According to vdW-DF2, the (111) surface plane of Cu<sub>2</sub>O (Pn-3m, No. 224) (7.4 Å film) has an ionisation energy of 5.27 eV. In the lab, it shows an ionisation energy of 5.78 eV ((111) face, 90 K, 6 eV laser photoemission).
According to GGA-PBEsol, neutral B<sub>i</sub> in NiAs-type NiTe (under +0.5% of biaxial strain in the (0001) plane, 32-atom cell) has a greatest distance moved by any host atom of 1.020 angstrom.
At the MACE-MPA-0+D3(BJ) (machine-learned potential) level, ordered InP<sub>0.4</sub>As<sub>0.4</sub>Sb<sub>0.2</sub> (I-4m2, No. 119) shows a lowest ω<sub>opt</sub>(Γ) (< 0 if imaginary) of 40.08 cm-1.
According to rev-vdW-DF2, a freestanding sheet of orthorhombic SnSe (Pnma, No. 62) (2 layers) has a CBM depth below vacuum of 3.73 eV. In experiments on SnSe (orthorhombic (GeS-type, Pnma)), the electron affinity is 4.03 eV ((100) face, photoemission plus optical absorption).
At the PBE+D3(BJ) level, a sheet of 2H-LaBr2 (P63/mmc) (2 layers) shows a cleaving energy of 0.25 J m-2.
At the AM05 level, Pd<sub>2</sub>MoTiSi<sub>4</sub> (P4/mmm, No. 123) shows an average DOS within approximately ±0.4 eV of the Fermi level of 0.500 states/eV per atom.
At the HSE06@PBE level, ordered Sn<sub>0.5</sub>Ge<sub>0.5</sub>S<sub>0.25</sub>Se<sub>0.75</sub> (Pm, No. 6) shows a calculated band gap E<sub>g</sub> of 1.05 eV.
According to GGA-PBE, the (010) surface plane of NiPtSi<sub>2</sub> (Pmc2<sub>1</sub>, No. 26) (11.5 Å film) has an average DOS within approximately ±0.2 eV of the Fermi level of 0.485 states/eV per atom.
At the r²SCAN level, the (11-20) surface plane of MoTiC<sub>2</sub> (R-3m, No. 166) (9.1 Å film) shows a surface energy γ of 3.04 J m-2.
According to RPBE, the (010) surface plane of AlGa<sub>2</sub>Sb<sub>3</sub> (Imm2, No. 44) (19.5 Å film) has an ionisation energy of 4.34 eV.
At the GGA-PBE level, the (100) surface plane of Al<sub>2</sub>TaSc (Pmn2<sub>1</sub>, No. 31) (3.8 Å film) shows a calculated band gap E<sub>g</sub> of 0.00 eV.
According to SevenNet-l3i5+D3(BJ) (machine-learned potential), ScYSi2O7 (C2) has an average volume per atom of 12.3 Å^3/atom.
At the GGA-PBEsol level, a film, in (11-20) orientation, of AuPd (about 8 Å thick, with Ag for the outermost Au) shows a work function of 4.72 eV.
According to revTPSS, NbSiC2 (P3m1) has an average DOS within approximately ±0.4 eV of the Fermi level of 0.354 states/eV per atom.
According to GGA-PBE, BiSb3Se2Te4 (Cm) has an average volume per atom of 33.0 Å^3/atom.
At the r²SCAN level, a neutral N vacancy (site 6 of 6) in In4GaAlN6 (P3m1) (36-atom cell) (remark: doubtful) shows a net spin magnetisation per cell of 0.122 μ_B and a largest local magnetic moment (spin contribution) of 0.012 μ_B.
According to GGA-PBEsol, ordered Sn<sub>0.5</sub>Si<sub>0.5</sub>O<sub>2</sub> (P-42<sub>1</sub>m, No. 113) has a formation energy from the elements of -2.19 eV per atom.
According to HSE, MnS (Fm-3m) has a largest local magnetic moment (spin contribution) of 4.143 μ_B. Experimentally, MnS (α, Fm-3m) has an ordered moment of 5 μB (for Mn, low temperature, neutron diffraction).
At the HSE level, Bi<sub>3</sub>Tl<sub>2</sub>Pt<sub>4</sub>I<sub>3</sub> (Cm, No. 8) shows a calculated band gap E<sub>g</sub> of 0.29 eV.
At the GGA-PBEsol level, TiSi (Cmmm, No. 65) (remark: doubtful) shows a mean Fermi velocity ⟨v<sub>F</sub>⟩ of 4.345 10⁵ m/s.
At the GGA-PBEsol level, Al<sub>4</sub>FeMnMo<sub>6</sub> (I4mm, No. 107) shows a crystallographic density D<sub>x</sub> of 7.721 g/cm³, an average nearest-neighbor distance of 2.588 angstrom, a lattice parameter a of 4.375 angstrom, a cell length c of 17.86 angstrom, an avg. distance from Mn to its 14 NNs of 2.784 angstrom and an avg. distance from Fe to its 14 NNs of 2.784 angstrom.
At the rSCAN level, ordered Zn<sub>0.5</sub>Cd<sub>0.5</sub>Te<sub>0.25</sub>Se<sub>0.5</sub>S<sub>0.25</sub> (P2, No. 3) (remark: doubtful: it includes the strain energy of another functional's geometry) shows a formation energy from the elements of -0.72 eV per atom.
At the LDA+SOC level, a freestanding sheet of ZrSeTe (R3m, No. 160) (2 layers) (remark: doubtful: the gap is so narrow that the bands may be crossed or inverted) shows a calculated band gap E<sub>g</sub> of 0.08 eV.
At the HSE level, the Pb₃SSeTe(100) surface (#107) (4.4 Å thick film) shows a calculated band gap E<sub>g</sub> of 1.93 eV.
At the GGA-PBE level, the (100) surface plane of NiCo<sub>2</sub>Si<sub>6</sub> (I4/mmm, No. 139) (5.6 Å film) shows a work function of 4.86 eV.
At the GGA-PBEsol level, the (001) surface plane of Nb<sub>2</sub>CN (Pmmn, No. 59) (18.8 Å film) shows a work function of 3.53 eV.
At the revPBE level, the (001) surface plane of Sc<sub>2</sub>AlN<sub>3</sub> (Immm, No. 71) (13.9 Å film) shows a CBM depth below vacuum of 2.10 eV.
According to r2SCAN+rVV10, ordered Sn<sub>0.5</sub>Ge<sub>0.5</sub>HfO<sub>4</sub> (P2, No. 3) has a m<sub>h</sub>* (harmonic average over directions) of 1.826 mₑ.
According to DFT-LDA, F substituting for O (next to 2 Ru and 1 W) in RuWO5 (Amm2) (20% F) has an average DOS within approximately ±0.4 eV of the Fermi level of 0.331 states/eV per atom.
According to PBE+D3, CdZnMgO<sub>3</sub> (Cm, No. 8) has a m<sub>h</sub>* (harmonic average over directions) of 0.607 mₑ and an excess enthalpy over a mechanical mixture of Cm MgZn<sub>2</sub>O<sub>3</sub> and Cm MgCd<sub>2</sub>O<sub>3</sub> of 0.019 meV atom⁻¹.
According to PET-OMat-S (machine-learned potential), neutral Si<sub>Ge</sub> in GeSi<sub>5</sub> (I-4m2, No. 119) (30-atom cell, Si-rich) has a formation energy of 0.00 eV.
According to GGA-PBEsol, Ga<sub>2</sub>In<sub>2</sub>K (I4/mmm, No. 139) has a lattice parameter a of 4.608 angstrom, a cell length c of 11.65 angstrom, a crystallographic density D<sub>x</sub> of 5.479 g/cm³, an average nearest-neighbor distance of 2.846 angstrom and a separation of the closest pair of atoms of 2.536 angstrom.